monoclinic La6Na5O6Br13 [#3] (ISPIN = 1) was studied in r2SCAN, where its energy of formation equals -2.5 eV/atom. Within r2SCAN, tetragonal potassium silver trifluoride [#140] is found to have an energy of formation of -2.0 eV/atom. Within r2SCAN, tetragonal PuLuO4 [#123] is found to have an energy of formation of -3.5 eV/atom. tetragonal InAu2Hf2 [#136] was studied in r2SCAN, where its energy of formation equals -0.5 eV/atom. Within r2SCAN, CsFeCr4Se8 [C2/m] is found to have an energy of formation of -0.9 eV/atom. Within r2SCAN, tetragonal BiCaO2Cl [#107] is found to have an energy of formation of -2.2 eV/atom. orthorhombic IrTa [#51] was studied in PBE, where its energy of formation equals -0.6 eV/atom. orthorhombic Zr2PdO5 [#65] was studied in r2SCAN, where its energy of formation equals -2.8 eV/atom. Within HSE06, cation-ordered rock-salt trilithium niobate is found to have an energy of formation of -2.5 eV/atom. Within r2SCAN, TlCuMnS2 [I-4m2] is found to have an energy of formation of -0.7 eV/atom. monoclinic BeMgLaH7 [#8] was studied in r2SCANh, where its energy of formation equals -0.4 eV/atom. cubic Ir2HfLu [#225] was studied in PBE, where its energy of formation equals -0.9 eV/atom. cubic Cs3AsCl6 [#225] was studied in r2SCAN+rVV10, where its energy of formation equals -1.7 eV/atom. triclinic ordered Ba0.5Ca0.5P3 [#1] was studied in r2SCAN, where its energy of formation equals -0.7 eV/atom. Mn3Fe2O6 [C2/m] was studied in r2SCAN+U, where its energy of formation equals -1.8 eV/atom. Within r2SCAN, tetragonal FeMnO3 [#87] is found to have an energy of formation of -1.7 eV/atom. monoclinic ZnBa3S4 [#11] was studied in r2SCAN, where its energy of formation equals -2.0 eV/atom. Within r2SCAN+U, monoclinic TcCrLiO4 [#4] is found to have an energy of formation of -2.1 eV/atom. tetragonal Ag2TlAsS4 [#121] was studied in r2SCAN+rVV10, where its energy of formation equals -0.2 eV/atom. Within r2SCAN, tetragonal cerium(III) oxychloride [#129] is found to have an energy of formation of -3.4 eV/atom. When it is measured, the formation enthalpy is -1002 kJ/mol (powder, average of published experimental values). tetragonal Cr2Y2O7 [#88] was studied in HSE06, where its energy of formation equals -2.8 eV/atom. cubic Rh16Hf6Si7 [#225] was studied in r2SCAN, where its energy of formation equals -1.0 eV/atom. Cs2U3Ti2O13 [R-3m] was studied in r2SCAN+U, where its energy of formation equals -3.1 eV/atom. Within r2SCAN+U, KTl2CrF6 [Fm-3m] is found to have an energy of formation of -2.7 eV/atom.